orthorhombic CsYZnSe3 (Cmcm, #63) | r²SCAN0 | cell parameter a: 4.154 Å | b: 16.030 Å | c-axis lattice parameter: 10.979 Å; vs measured: a = 4.141, b = 15.815, c = 10.928 Å (153 K, diffraction, on the paper's own axes)
monoclinic AsSeI (P2_1/c, #14) | r²SCAN+D3 | cell parameter a: 8.944 Å | b: 4.127 Å | c-axis lattice parameter: 13.021 Å | angle between the a and c axes: 130.67 degrees
orthorhombic Al2W3O12 | DFT (r2SCAN) | cell parameter a: 12.607 Å | b: 9.075 Å | c-axis lattice parameter: 9.159 Å
monoclinic K3CdB5O10 (P2_1/c, #14) | PBE0 (remark: it relaxed far from the starting structure) | cell parameter a: 7.677 Å | b: 19.463 Å | c-axis lattice parameter: 8.474 Å | angle between the a and c axes: 119.20 degrees
ZrB12 (Fm-3m) | vdW-DF2 | cell parameter a: 7.458 Å; vs measured: a = 7.399 Å (cubic UB12-type, single crystal, 97 K, single-crystal XRD)
hexagonal K3SmGa3B12S12I (P6_322, #182) | BLYP | cell parameter a: 13.235 Å | c-axis lattice parameter: 9.544 Å; vs measured: a = 12.921, c = 9.318 Å (293 K, diffraction)
orthorhombic BaV2O6·H2O (P2_12_12_1, #19) | DFT-PBE | cell parameter a: 7.455 Å | b: 9.080 Å | c-axis lattice parameter: 10.276 Å
CaF2-type CoSi2 | rVV10 | cell parameter a: 5.391 Å; vs measured: a = 5.37 Å (CaF2 type)
C15 NdIr2 | r²SCAN-L | cell parameter a: 7.692 Å; vs measured: a = 7.605 Å (C15 Cu2Mg type)
hexagonal CsMnBr3 (P6_3/mmc, #194) | r²SCAN+U+rVV10 | cell parameter a: 7.566 Å | c-axis lattice parameter: 6.440 Å; vs measured: a = 7.609 Å (CsNiCl3 type)
Fe2SiO4 (Pnma) | MS2 | cell parameter a: 9.939 Å | b: 5.753 Å | c-axis lattice parameter: 4.601 Å; vs measured: a = 10.46, b = 6.082, c = 4.815 Å (153 K, diffraction, on the paper's own axes)
orthorhombic TiOBr (Pmmn, #59) | optB88-vdW | cell parameter a: 3.377 Å | b: 4.031 Å | c-axis lattice parameter: 7.993 Å; vs measured: a = 3.485 Å (short in-plane axis, on the paper's own axes)
Heusler Pd2TiIn | PBE0 | cell parameter a: 6.421 Å; vs measured: a = 6.365 Å
hexagonal TaSi2 | MS2 | cell parameter a: 4.764 Å | c-axis lattice parameter: 6.543 Å; vs measured: a = 4.749, c = 6.609 Å (hexagonal, reaction layer in SiC/Ta/SiC diffusion-bonded joint, X-ray diffraction)
alpha-As2Te3 (C2/m) | OFR2 | cell parameter a: 14.463 Å | b: 4.013 Å | c-axis lattice parameter: 9.876 Å | angle between the a and c axes: 95.28 degrees; vs measured: a = 14.337, b = 4.015, c = 9.887 Å (powder diffraction, on the paper's own axes)
fergusonite SmNbO4 | DFT (LDA) | cell parameter a: 7.022 Å | b: 10.977 Å | c-axis lattice parameter: 5.059 Å | angle between the a and c axes: 130.69 degrees; vs measured: b = 11.18 Å (powder XRD, on the paper's own axes)
L12 FePd3 | DFT-PBE | cell parameter a: 3.890 Å; vs measured: a = 3.84 Å (L1_2 (AuCu3 type))
tetragonal ZrAl3 | LAK | cell parameter a: 4.021 Å | c-axis lattice parameter: 17.335 Å; vs measured: a = 3.999, c = 17.283 Å (diffraction)
cubic TaC | rVV10 | cell parameter a: 4.506 Å; vs measured: a = 4.45 Å
spinel MnCr2S4 | vdW-DF2 | cell parameter a: 10.305 Å; vs measured: a = 10.05 Å (spinel structure)
Ta4AlC3 MAX phase | HSEsol | cell parameter a: 3.065 Å | c-axis lattice parameter: 24.444 Å; vs measured: a = 3.09, c = 23.71 Å (β, 413 MAX phase)
Tb3Fe5O12 (Ia-3d) | vdW-DF2 | cell parameter a: 12.660 Å; vs measured: a = 12.434 Å (garnet, 290 K, neutron powder diffraction)
monoclinic Sn2P2Se6 (P2_1/c, #14) | rVV10 | cell parameter a: 7.044 Å | b: 7.664 Å | c-axis lattice parameter: 11.994 Å | angle between the a and c axes: 124.57 degrees; vs measured: a = 6.81, b = 7.679, c = 11.706 Å (diffraction structure determination, on the paper's own axes)
monoclinic Li2In2SiSe6 (Cc, #9) | rVV10 | cell parameter a: 12.853 Å | b: 7.416 Å | c-axis lattice parameter: 12.823 Å | angle between the a and c axes: 110.28 degrees; vs measured: a = 12.621, b = 7.379, c = 12.58 Å (single crystal, 296 K, single-crystal diffraction, on the paper's own axes)